At the HSEsol level, LiNbIrAl (P-42m) (+1.6% biaxial strain in the (100) plane, other dimensions held) shows a calculated band gap of 0.00 eV.
According to TASK, SrHfSe3 (strontium hafnium selenide) (#38) (lattice parameters set to BaHfSe3 values) has a calculated band gap of 1.07 eV.
At the DFT (r2SCAN) level, LiSc2BiO6 (#146) (R3 configuration, 12% heteroatomic pairs) shows a calculated band gap of 0.56 eV.
At the DFT-LDA level, ZrHfSe2Te2 (#10) (uniaxial strain ε = +1.5% along [100]) shows a calculated band gap of 0.00 eV.
At the PBE0 level, Li2Au2SeS (#12) ((010) biaxial strain, ε = +0.5%) shows a calculated band gap of 2.61 eV.
At the HSE12s level, Ba6SiGeO2 (I-42m) (+3% uniaxial strain along [110]) shows a calculated band gap of 0.20 eV.
According to hybrid DFT (HSE06), RbCuSi2 (#131) has a calculated band gap of 1.28 eV.
At the HSE06+D3(BJ) level, TiSe3 (Cmcm) (-2.4% biaxial strain in the (010) plane) shows a calculated band gap of 0.00 eV.
According to DFT (PBEsol), Sc4C2SbAs (#187) ((11-20) biaxial strain, ε = -0.5%) has a calculated band gap of 0.00 eV.
According to WC, InAl3P4 (#38) ((100) biaxial strain, ε = -2%) has a calculated band gap of 1.28 eV.
At the HSE12s level, B2PSb (P3m1) shows a calculated band gap of 0.58 eV.
At the DFT (PBEsol) level, monoclinic Ba2BiTaO6 (uniaxial strain ε = -0.75% along [001]) shows a calculated band gap of 2.39 eV. When Ba2BiTaO6 (R-3) is measured, the band gap is 3.2 eV (film, 40 nm, optical absorption).
According to HSE06+D3, C7H6Cl4N2O2 (#9) (2 GPa) has a calculated band gap of 3.82 eV.
According to WC, LuAu2 (#191) (uniaxial strain ε = +1.2% along [0001]) has a calculated band gap of 0.00 eV.
At the PBEsol+DMFT level, Al2Co7Ni (#156) (20 GPa) shows a calculated band gap of 0.00 eV.
At the PBEsol0 level, Fr4Mg2TeSe3 (#8) shows a calculated band gap of 3.17 eV.
According to DD-RSH-CAM, BaLaPSe (R3m) has a calculated band gap of 1.61 eV.
According to hybrid DFT (HSE06), B2Al4N5As (#156) has a calculated band gap of 0.00 eV.
At the DFT (PBEsol) level, NaMg2AlSe4 (#121) shows a calculated band gap of 2.43 eV.
According to PBEsol+DMFT, TaV2 (#65) has a calculated band gap of 0.00 eV. In the lab, TaV2 (C-15, Fd-3m) shows a band gap of 0 eV (a metal, no gap).
According to DFT (PBEsol), CaSn2Bi2 (R-3m) (-1% biaxial strain in the (10-10) plane) has a calculated band gap of 0.00 eV.
According to hybrid DFT (HSE06), Ti2Co (I4/mmm) (+2.4% uniaxial strain along [110]) has a calculated band gap of 0.00 eV. As measured, unstrained Ti2Co (Fd-3m) has a band gap of 0 eV (a metal, no gap).
At the DFT (PBEsol) level, MoPd2Ag (#123) (16 GPa) shows a calculated band gap of 0.00 eV.
At the HISS level, ScO2 (P42/mnm) shows a calculated band gap of 0.00 eV.
At the DFT (PBEsol) level, V5MnFe4 (#123) (+3% biaxial (001) strain at constant perpendicular cell length) shows a calculated band gap of 0.00 eV.
According to rVV10, 3R-TaSe2 (R3m) (at 4 GPa) has a calculated band gap of 0.00 eV. Measurements on TaSe2 (R3m) at ambient pressure find a band gap of 0 eV (a metal, no gap).
According to hybrid DFT (HSE06), Cu3NS4 (I-42m) (remark: doubtful) has a calculated band gap of 1.02 eV.
At the HSE03 level, FeIr3 (#221) shows a calculated band gap of 0.00 eV.
According to PBEsol0, MgZnSe2 (#122) has a calculated band gap of 3.62 eV.
According to GW (G0W0@PBEsol), Zn4SiGe3O12 (Cm) (+1% biaxial strain in the (010) plane) has a calculated band gap of 5.20 eV.
At the hybrid DFT (HSE06) level, Pb2ScBiO6 (#225) shows a calculated band gap of 3.58 eV.
According to HSE12, Sr2ZnPBi (#36) has a calculated band gap of 0.49 eV.